| formula | space group | system | theory | remark | result | experiment |
|---|---|---|---|---|---|---|
| Ba2 Cl6 Sr1 | P-62m | under +1.5% shear between [1-100] and [0001] | EV93 | - | mean electronic relative permittivity 3.061; long-wavelength refractive index (mean over directions) 1.750 | - |
| Ag1 S2 Y1 | C2/m | - | DFT-PBEsol | - | mean electronic relative permittivity 7.344; long-wavelength refractive index (mean over directions) 2.710 | - |
| LiSrBi | P63/mmc | - | DFT-PBEsol | doubtful | mean electronic relative permittivity 12.79; long-wavelength refractive index (mean over directions) 3.577 | - |
| Al2 C1 O1 | P-4m2 | - | DFT-PBEsol | doubtful | mean electronic relative permittivity 5.688; mean lattice thermal conductivity at 300 K 54.89 W/(m K); lattice thermal conductivity across the c axis at 300 K 61.93 W/(m K); lattice thermal conductivity along the c axis at 300 K 40.81 W/(m K); mean lattice thermal conductivity at 300 K with a single isotope of each element 55.00 W/(m K); long-wavelength refractive index (mean over directions) 2.385 | Al2 C1 O1 (hexagonal, P63mc): refractive index = 2.11 (at 589 nm, in the basal plane) |
| Mg6 S5 Te1 | P31m | - | DFT-PBEsol | - | mean electronic relative permittivity 4.468; mean lattice thermal conductivity at 300 K 7.385 W/(m K); lattice thermal conductivity across the c axis at 300 K 7.022 W/(m K); lattice thermal conductivity along the c axis at 300 K 8.111 W/(m K); mean lattice thermal conductivity at 300 K with a single isotope of each element 7.626 W/(m K); long-wavelength refractive index (mean over directions) 2.114 | - |
| Cd3 S2 Te1 | Cmc21 | - | DFT-PBEsol | doubtful | mean electronic relative permittivity 7.199; long-wavelength refractive index (mean over directions) 2.683 | - |
| K4InI3Br2 | C2/m | +3% uniaxial strain along [010] | r2SCAN+D4 | - | mean electronic relative permittivity 3.164; long-wavelength refractive index (mean over directions) 1.779 | - |
| ordered Mg0.2Cd0.8S0.4Se0.6 | R3m | under uniaxial strain of -3% in the [0001] direction | DFT-PBEsol | doubtful | mean electronic relative permittivity 6.713; long-wavelength refractive index (mean over directions) 2.591 | - |
| Al1 Ga1 S2 Se2 Sr1 | Ama2 | - | DFT-PBEsol | - | mean electronic relative permittivity 5.664; long-wavelength refractive index (mean over directions) 2.380 | - |
| Be1 Cd1 Ge1 O2 S2 | C2 | - | DFT-PBEsol | - | mean electronic relative permittivity 5.462; long-wavelength refractive index (mean over directions) 2.337 | - |
| Au1 Cs1 O8 Se2 | P-1 | - | r2SCAN+D3(BJ)-ATM | - | mean electronic relative permittivity 3.183; long-wavelength refractive index (mean over directions) 1.784 | - |
| Cl1 H4 K5 | Immm | - | BLYP | - | mean electronic relative permittivity 2.544; long-wavelength refractive index (mean over directions) 1.595 | - |
| Al1 Ga2 P2 Sb1 | Cm | biaxially strained by +2% in the (100) plane, cell otherwise fixed | DFT-PBEsol | doubtful | mean electronic relative permittivity 12.31; long-wavelength refractive index (mean over directions) 3.508 | - |
| Br1 I2 Li2 Na1 | I4/mmm | - | DFT-r2SCAN | - | mean electronic relative permittivity 3.407; long-wavelength refractive index (mean over directions) 1.846; birefringence (extraordinary less ordinary index) -0.022 | - |
| ScCuS2 | P-421m | - | DFT-r2SCAN | doubtful | mean electronic relative permittivity 9.671; long-wavelength refractive index (mean over directions) 3.110 | - |
| Fr2TiCl6 | Fm-3m | - | DFT-PBEsol | - | mean electronic relative permittivity 3.304; long-wavelength refractive index (mean over directions) 1.818; birefringence (extraordinary less ordinary index) 0.000 | - |
| Au5 Ba2 S6 Y1 | C2/m | - | DFT-PBEsol | doubtful | mean electronic relative permittivity 10.37; long-wavelength refractive index (mean over directions) 3.220 | - |
| α-cristobalite GeO2 | P41212 | - | DFT-PBEsol | - | mean electronic relative permittivity 2.986; long-wavelength refractive index (mean over directions) 1.728; birefringence (extraordinary less ordinary index) -0.007 | GeO2 (P42/mnm): electronic permittivity = 4.1 (in the basal plane); GeO2 (hexagonal, P3121): size of the birefringence = 0.04; GeO2 (quartz, P3121): refractive index = 1.735 |
| ordered KAl0.5Ga0.5Se2 | I-4 | - | DFT-r2SCAN | - | mean electronic relative permittivity 4.595; long-wavelength refractive index (mean over directions) 2.144; birefringence (extraordinary less ordinary index) -0.072 | - |
| Mg2 O1 S3 Sn1 | Cm | - | DFT-r2SCAN | doubtful | mean electronic relative permittivity 4.891; long-wavelength refractive index (mean over directions) 2.212 | - |
| tetragonal scheelite BiVO4 | I41/a | - | r2SCAN+D3(BJ) | - | mean electronic relative permittivity 6.500; long-wavelength refractive index (mean over directions) 2.550; birefringence (extraordinary less ordinary index) -0.202 | BiVO4 (phase not stated): refractive index = 2.45 (at 670 nm, mean index) |
| ordered K1.5Rb0.5AgBi | Pm | - | DFT-PBEsol | doubtful | mean electronic relative permittivity 8.570; long-wavelength refractive index (mean over directions) 2.928 | - |
| Cs1 Li2 Sb1 | Pmmn | - | DFT-PBEsol | doubtful | mean electronic relative permittivity 6.655; mean lattice thermal conductivity at 300 K 1.090 W/(m K); mean lattice thermal conductivity at 300 K with a single isotope of each element 1.103 W/(m K); long-wavelength refractive index (mean over directions) 2.580 | - |
| Mg1 Sb2 | I4122 | - | DFT-PBEsol | doubtful | mean electronic relative permittivity 18.77; long-wavelength refractive index (mean over directions) 4.333 | - |
| Cd1 Li2 Se2 Sn1 Te2 | C2 | - | DFT-PBEsol | doubtful | mean electronic relative permittivity 7.656; long-wavelength refractive index (mean over directions) 2.767 | - |
| Al1 Ga1 Mg1 S3 Te1 | P1 | - | DFT-PBEsol | - | mean electronic relative permittivity 5.930; long-wavelength refractive index (mean over directions) 2.435 | - |
| Cl3 Hg1 I1 Pb2 | Cm | - | DFT-PBEsol | - | mean electronic relative permittivity 5.026; long-wavelength refractive index (mean over directions) 2.242 | - |
| Mg1 O4 Y2 | Fd-3m | - | DFT-r2SCAN | - | mean electronic relative permittivity 3.466; long-wavelength refractive index (mean over directions) 1.862; birefringence (extraordinary less ordinary index) 0.000 | - |
| ordered Rb0.5K0.5NaS | P4mm | - | r2SCAN+D4 | - | mean electronic relative permittivity 3.274; long-wavelength refractive index (mean over directions) 1.809; birefringence (extraordinary less ordinary index) 0.007 | - |
| CsAuCdSe2 | Cmme | - | DFT-PBEsol | - | mean electronic relative permittivity 6.001; long-wavelength refractive index (mean over directions) 2.450 | - |
| ordered Cd0.25Zn0.75Te | P-4m2 | - | r2SCAN+D3(BJ) | - | mean electronic relative permittivity 7.797; long-wavelength refractive index (mean over directions) 2.792 | - |
| Li3Zr3PdPt2Ga3 | Imm2 | - | DFT-PBEsol | doubtful | mean electronic relative permittivity 18.49; long-wavelength refractive index (mean over directions) 4.300 | - |